| Compound | Space group | Case | Functional | Remark | Result | experiment |
|---|---|---|---|---|---|---|
| In2Ga3N2As3 | Imm2 | - | MACE-MPA-0 (machine-learned potential) | doubtful: it relaxed to a cell whose proportions differ from the given one's by over 8% | G_VRH 25.36 GPa; Young's modulus (Voigt–Reuss–Hill average) 68.26 GPa; polycrystalline Poisson's ratio ν (Hill average) 0.346; calculated Vickers hardness (empirical relation) 3.829 GPa; longitudinal sound speed in the polycrystalline material 4.326 km/s; v_t (polycrystal) 2.100 km/s | - |
| CdSiN2 | I-4m2 | - | DFT (PBEsol) | - | mean density of states in a window of roughly ±0.2 eV centred on E_F 0.132 states/eV per atom | - |
| Rb3BAs2 | C2/c, No. 15 | shear strain of +5.4% between the [001] and [010] directions | PBEsol+D3 | - | calculated direct band gap 1.678 eV | - |
| Na4GaI5 | C2/m, No. 12 | - | PET-MAD-S 1.6 (machine-learned potential) | - | volume 33.6 Å³/atom | - |
| Li2BaI4 | C2/m, No. 12 | - | G0W0+BSE | - | binding energy of the first direct exciton 1.127 eV; energy of the lowest optically active exciton 5.277 eV; index of refraction n at a wavelength of 589 nm accounting for electron-hole attraction 1.829 | - |
| PdCuZn2 | P4/mmm | - | hybrid DFT (HSE06) | - | mean density of states in a window of roughly ±0.2 eV centred on E_F 0.269 states/eV per atom; avg. Fermi velocity v_F 10.06 10⁵ m/s | - |
| Mg2Zn4SeS4Te | P3, No. 143 | - | DFT (PBEsol) | - | volume 22.2 Å³/atom | - |
| Hf4CuGa | I422, No. 97 | - | hybrid DFT (HSE06) | without LO-TO splitting | highest-frequency Γ mode without LO–TO splitting 283 cm-1 | - |
| MnAl4 | Im-3m, No. 229 | - | hybrid DFT (HSE06) | - | calculated bandgap 0.00 eV | - |
| Ca3ZnAl3Cd2 | P-62m, No. 189 | - | DFT (r2SCAN) | - | volume 22.9 Å³/atom | - |
| ordered AlAs0.4Sb0.6 | R-3m, No. 166 | - | DFT (r2SCAN) | - | bulk modulus 73 GPa | - |
| RbPtO6I | P312, No. 149 | +1.6% (11-20) biaxial strain | hybrid DFT (HSE06) | - | calculated bandgap 3.79 eV | - |
| Zr4In2BN | P-3m1, No. 164 | - | DFT (LDA) | - | mean density of states in a window of roughly ±0.2 eV centred on E_F 0.431 states/eV per atom | - |
| BaTiP2S8 | P-3 | +1.5% biaxial strain in the (0001) plane | DFT (r2SCAN) | - | lowest optical phonon frequency at Γ (imaginary shown as negative) 49.92 cm-1 | - |
| CuMoO4-III | P-1, No. 2 | -4.5% (010) biaxial strain | DFT (r2SCAN) | not the ground state; doubtful: two programs disagree under PBEsol | lattice constant a 4.533 Å | CuMoO4 (P-1): a = 4.737, b = 4.872, c = 5.864 Å (crystal structure determination, on the paper's own axes) |
| Na2PbI4 | Cmmm, No. 65 | - | WC | doubtful | directionally averaged hole effective mass (harmonic mean) 1.040 m₀ | - |